DFT results

## HfPd2Te6 [P-3m1], Mo substituting for Pd, 1 in 8
r2SCAN+D3(BJ) results
cell length a: 3.997 Å
unit cell dimension c: 17.63 Å
average nearest-neighbor distance at the 6-coordinate dopant site: 2.711 Å
per-atom volume change ΔV/V_0: 0.465 %

## TiNbVSn [F-43m]
DFT (r2SCAN) results
remark: doubtful
cell length a: 6.521 Å
density ρ: 7.436 g/cm3
average nearest-neighbor distance: 2.824 Å
smallest interatomic separation: 2.824 Å

## NbPtSi [#62]
DFT (r2SCAN) results
cell length a: 6.465 Å
cell parameter along the b axis: 3.818 Å
unit cell dimension c: 7.385 Å
observed: a = 6.411, b = 3.817, c = 7.356 Å (diffraction, on the paper's own axes)

## BaGaTaO5 [#15], P_O (site 1 of 3), 1-in-20 replacement
DFT (r2SCAN) results
cell length a: 7.140 Å
cell parameter along the b axis: 9.429 Å
unit cell dimension c: 7.801 Å
average nearest-neighbor distance at the 2-coordinate dopant site: 2.546 Å
per-atom volume change ΔV/V_0: 2.341 %

## FeAsO4 [#5], Mn_Fe, 1-in-4 replacement
DFT (PBEsol) results
cell length a: 7.645 Å
cell parameter along the b axis: 7.112 Å
unit cell dimension c: 5.401 Å
average nearest-neighbor distance at the 4-coordinate dopant site: 1.857 Å
per-atom volume change ΔV/V_0: -5.304 %

## YCd2SbO6 [#146]
DFT (r2SCAN) results
cell length a: 5.599 Å
unit cell dimension c: 14.55 Å

## B-Nb2O5 [C2/c], V substituting for Nb, 8.33% V
hybrid DFT (HSE06) results
cell length a: 12.66 Å
cell parameter along the b axis: 4.872 Å
unit cell dimension c: 5.571 Å
average nearest-neighbor distance at the 6-coordinate dopant site: 1.926 Å
per-atom volume change ΔV/V_0: -1.061 %

## CdI2-type TiTe2, Sc_Ti, 1-in-9 replacement
r2SCAN+D3(BJ) results
cell length a: 3.812 Å
unit cell dimension c: 6.526 Å
average nearest-neighbor distance at the 6-coordinate dopant site: 2.855 Å
per-atom volume change ΔV/V_0: 1.338 %

## Mg6ZnAl [#12]
DFT (r2SCAN) results
cell length a: 6.118 Å
cell parameter along the b axis: 6.119 Å
unit cell dimension c: 9.174 Å

## ZrIrPdAl [#216], Ta_Zr, 1-in-8 replacement
DFT (r2SCAN) results
cell length a: 6.366 Å
average nearest-neighbor distance at the 8-coordinate dopant site: 2.687 Å
per-atom volume change ΔV/V_0: -0.502 %

## In2Ga2Al3Sb7 [#44], Cd_Al (site 1 of 2), 1-in-6 replacement
DFT (r2SCAN) results
cell length a: 4.442 Å
cell parameter along the b axis: 31.28 Å
unit cell dimension c: 6.265 Å
average nearest-neighbor distance at the 4-coordinate dopant site: 2.786 Å
per-atom volume change ΔV/V_0: 0.988 %

## FeIrO4 [#109]
DFT (PBEsol) results
cell length a: 6.189 Å
unit cell dimension c: 5.998 Å

## c-Zr3N4, Fe_Zr, 1-in-12 replacement
DFT (r2SCAN) results
cell length a: 6.777 Å
average nearest-neighbor distance at the 8-coordinate dopant site: 2.324 Å
per-atom volume change ΔV/V_0: -0.006 %

## Sn2GeSi [I-42d]
DFT (r2SCAN) results
cell length a: 6.071 Å
unit cell dimension c: 12.14 Å

## AuAg2S2 [#139], N_S, 1-in-10 replacement
r2SCAN+D3(BJ) results
cell length a: 3.554 Å
unit cell dimension c: 15.39 Å
average nearest-neighbor distance at the 5-coordinate dopant site: 2.245 Å
per-atom volume change ΔV/V_0: -3.478 %

## LaTiO3 [#167]
DFT (r2SCAN) results
cell length a: 5.606 Å
unit cell dimension c: 13.49 Å

## Y4Au3Al [#25], Zn_Au (site 1 of 3), 1-in-12 replacement
DFT (r2SCAN) results
cell length a: 3.778 Å
cell parameter along the b axis: 4.571 Å
unit cell dimension c: 11.15 Å
average nearest-neighbor distance at the 9-coordinate dopant site: 3.025 Å
per-atom volume change ΔV/V_0: -0.101 %

## ordered Cd0.6Zn0.4S [#5], P_S (site 2 of 3), doped with 20% phosphorus
DFT (r2SCAN) results
cell length a: 12.56 Å
cell parameter along the b axis: 5.711 Å
unit cell dimension c: 8.864 Å
average nearest-neighbor distance at the 4-coordinate dopant site: 2.414 Å
per-atom volume change ΔV/V_0: 0.210 %

## Fe4Pt3Pd [#123]
DFT (PBEsol) results
cell length a: 5.362 Å
unit cell dimension c: 3.716 Å

## Ge2Sn2STe3 [#99]
DFT (r2SCAN) results
cell length a: 4.287 Å
unit cell dimension c: 12.31 Å
density ρ: 5.856 g/cm3
average nearest-neighbor distance: 2.775 Å
average distance between S and its 6 nearest neighbours: 3.035 Å

## Cu4GaGe [#74]
DFT (r2SCAN) results
cell length a: 4.232 Å
cell parameter along the b axis: 15.53 Å
unit cell dimension c: 4.698 Å

## GaGeSe [#166]
r2SCAN+D3(BJ) results
cell length a: 3.864 Å
unit cell dimension c: 33.49 Å

## GaAl3P2As2 [#156]
hybrid DFT (HSE06) results
cell length a: 3.935 Å
unit cell dimension c: 12.94 Å
density ρ: 3.469 g/cm3
average nearest-neighbor distance: 2.401 Å
smallest interatomic separation: 2.378 Å

## ordered GaAs0.75Sb0.25 [#8], Te_Sb (site 2 of 2), 1-in-6 replacement
DFT (r2SCAN) results
cell length a: 7.117 Å
cell parameter along the b axis: 4.109 Å
unit cell dimension c: 26.87 Å
average nearest-neighbor distance at the 4-coordinate dopant site: 2.699 Å
per-atom volume change ΔV/V_0: 0.788 %

## L12 Pd3Cu, Cd_Cu, 1-in-8 replacement
DFT (r2SCAN) results
cell length a: 3.857 Å
average nearest-neighbor distance at the 12-coordinate dopant site: 2.777 Å
per-atom volume change ΔV/V_0: 1.581 %

## Ga3S4 [#141], Zn_Ga (4-fold site), 1-in-12 replacement
DFT (r2SCAN) results
cell length a: 7.188 Å
unit cell dimension c: 10.25 Å
average nearest-neighbor distance at the 4-coordinate dopant site: 2.341 Å
per-atom volume change ΔV/V_0: -0.792 %

## YRhPt [C2/m], Ag substituting for Rh, 1 in 12
DFT (r2SCAN) results
cell length a: 9.271 Å
cell parameter along the b axis: 5.378 Å
unit cell dimension c: 5.343 Å
average nearest-neighbor distance at the 6-coordinate dopant site: 2.709 Å
per-atom volume change ΔV/V_0: 0.705 %

## In5AlP6 [#25], Mg_In (site 2 of 3), 1-in-10 replacement
DFT (r2SCAN) results
cell length a: 4.098 Å
cell parameter along the b axis: 12.40 Å
unit cell dimension c: 5.811 Å
average nearest-neighbor distance at the 4-coordinate dopant site: 2.519 Å
per-atom volume change ΔV/V_0: -0.497 %

## HfTaB4 [P6/mmm], Sc substituting for Hf, 1 in 4
DFT (r2SCAN) results
cell length a: 3.107 Å
unit cell dimension c: 6.780 Å
average nearest-neighbor distance at the 12-coordinate dopant site: 2.491 Å
per-atom volume change ΔV/V_0: -0.173 %

## Ta2W2MoS10 [#8]
r2SCAN+D3(BJ) results
cell length a: 27.16 Å
cell parameter along the b axis: 3.232 Å
unit cell dimension c: 6.383 Å
density ρ: 6.891 g/cm3
average nearest-neighbor distance: 2.418 Å
conventional unit-cell parameter β: 99.60 °

## SrHgPb [#36], La_Sr, 1-in-8 replacement
DFT (r2SCAN) results
cell length a: 5.056 Å
cell parameter along the b axis: 8.750 Å
unit cell dimension c: 8.271 Å
average nearest-neighbor distance at the 14-coordinate dopant site: 3.657 Å
per-atom volume change ΔV/V_0: -0.118 %

## chalcopyrite-type ZnGeP2, Be_Ge, 1-in-10 replacement
DFT (r2SCAN) results
cell length a: 5.407 Å
unit cell dimension c: 10.73 Å
average nearest-neighbor distance at the 4-coordinate dopant site: 2.182 Å
per-atom volume change ΔV/V_0: -1.465 %